Calculated properties

When TiAl3-type TaGa<sub>3</sub> (biaxial ε<sub>∥</sub> = +1%, (001) plane) is calculated with DFT-PBEsol, the lowest optical phonon at the zone centre (negative if imaginary) is 89.94 cm⁻¹.

We ran DFT-r2SCAN on NiPd (P-6m2) (lattice fixed to that of NiCu) and found that its calculated band gap is 0.0 eV.

When Pb<sub>2</sub>ZrTiO<sub>6</sub> (Imm2) is calculated with HSE03 (remark: doubtful: the cell's symmetry or starting geometry may have kept it from a lower structure), the calculated smallest direct gap is 3.958 eV.

We ran PET-MAD-S 1.6 (machine-learned potential) on NbZn (P4/mmm) and found that its elastic constant C11 is 216.4 GPa, its elastic constant C12 is 80.21 GPa, its elastic constant C13 is 128.5 GPa, its elastic constant C33 is 203.7 GPa and its elastic constant C44 is 122.1 GPa.

We ran DFT-PBEsol on a nanosheet of Ge<sub>2</sub>SSe (uniaxially strained by +2% along a shortest lattice vector) and found that its ionization potential is 4.5 eV.

When ZrO2 (Pca21) is measured, the volume is 11.28 Å³/atom (diffraction). We ran PET-MAD-S 1.6 (machine-learned potential) on ferroelectric orthorhombic ZrO<sub>2</sub> and found that its volume is 11 Å³ per atom.

When unstrained BaTiO3 (perovskite, P4mm) is measured, the band gap is 3.22 eV. When tetragonal BaTiO<sub>3</sub> (P4mm) (biaxial ε<sub>∥</sub> = -2%, (001) plane) is calculated with DFT-HSE06, the calculated band gap is 3.4 eV.

When PtPd<sub>2</sub>CoSi<sub>4</sub> (Pm) is calculated with DFT-PBEsol, the volume is 14 Å³ per atom.